- BaAl2PbO6 in R32, at p = 12 GPa: PET-OMAD-S (machine-learned potential) volume 11 Å³ per atom
- TiMo4Cr3N8 in P3m1: GGA-PBEsol density of states within about 0.4 eV of the Fermi level 0.542 states/eV per atom
- NbGaBi in Cc: LDA density of states within about 0.4 eV of the Fermi level 0.576 states/eV per atom
- MgSn5O6 in Pm: r²SCAN+D3(BJ) energy of formation -1.5 eV per atom
- Hf2ZrSe4Te2 in P3m1, +1% equibiaxial strain in (0001): rev-vdW-DF2 volume 27 Å³ per atom
- Mo2Ti2CN3 in P3m1: MACE-MPA-0 (machine-learned potential) volume 10 Å³ per atom
- ordered In0.75Ga0.25P in Cm: GGA-PBEsol shear modulus (Hill average) 35.89 GPa, Young's modulus (Hill average) 91.99 GPa, Poisson's ratio (Hill average) 0.282, Vickers hardness (empirical estimate) 5.419 GPa, longitudinal speed of sound in a polycrystal 5.036 km/s
- elemental iron in I4/mmm, applied [100]–[001] shear of +6.75%: GGA-PBE calculated band gap 0.0 eV [experiment: unstrained Fe (Im-3m): band gap = 0 eV (a metal, no gap)]
- TlTi5Se8 in C2/m, at p = 3 GPa: r²SCAN density of states within about 0.4 eV of the Fermi level 0.644 states/eV per atom
- zirconium orthogermanate in P-4m2: r²SCAN (remark: doubtful: it includes the strain energy of another functional's geometry) energy of formation -2.5 eV per atom
- Rb4Ca3CdCl12 in Im-3m, +0.75% uniaxial strain along [001]: PET-MAD-S 1.6 (machine-learned potential) volume 30 Å³ per atom
- Li5PS4Cl2 in Amm2, +1% biaxial strain in the (001) plane: r²SCAN energy relative to the unstrained cell 0.653 meV/atom, mean in-plane stress, positive in tension 0.695 GPa
- Cd6S5Se in P3m1, +1.6% equibiaxial strain in (10-10): GGA-PBEsol mean electron mass 0.10 electron masses
- gadolinium oxytelluride in I4/mmm, with the lattice vectors of La2O2Te: GGA-PBE mean distance to the nearest neighbour 2.603 Å, mean distance from the Gd site to its 4 nearest neighbours 2.338 Å
- rock-salt LiCl in Fm-3m: GGA-PBEsol shear modulus (Hill average) 23.84 GPa, Young's modulus (Hill average) 58.38 GPa, elastic constant C11 63.92 GPa, elastic constant C12 20.96 GPa, elastic constant C44 25.57 GPa [experiment: shear modulus = 19.23 GPa (rock salt, 295 K, Hill average of measured single-crystal constants, ultrasonic pulse), Young's modulus = 47.97 GPa (NaCl structure, polycrystal, 298 K, Voigt-Reuss-Hill average of single-crystal constants, from single-crystal elastic constants), C11 = 49.4 GPa (300 K), C12 = 22.6 GPa (300 K), C44 = 24.95 GPa (B1, single crystal, 298 K, adiabatic)]
- RbCuAlN2 in P-4m2, -1% equibiaxial strain in (001): MACE-MPA-0 (machine-learned potential) volume 17 Å³ per atom
- AlYLu2O6 in R32: PET-OMat-S (machine-learned potential) volume 13 Å³ per atom
- Zr2Sn2S7Se in P3m1, at p = 0.5 GPa: GGA-PBE hole mass (harmonic mean over directions) 0.276 m_e
- 4H-carborundum: GGA-PBE energy relative to the R3m structure -0.06 meV/atom
- CoAgSi2 in Pmn21: vdW-DF-C09 (remark: doubtful: it relaxed to a cell whose proportions differ from the given one's by over 8%) energy of formation 0.0 eV per atom
- BiSbTe3, sheet: rSCAN electron affinity 4.3 eV
- HfWO5 in I4mm, at p = 9 GPa: LAK calculated smallest direct gap 2.325 eV
- NaCuInS3 in Imm2: GGA-PBE lattice constant a 3.706 Å, lattice constant b 4.572 Å, lattice constant c 14.37 Å, density 4.059 g/cm³, mean distance to the nearest neighbour 2.430 Å
- Mg2EuCu9 in P63/mmc: PBE+U largest spin moment on one atom 6.710 μB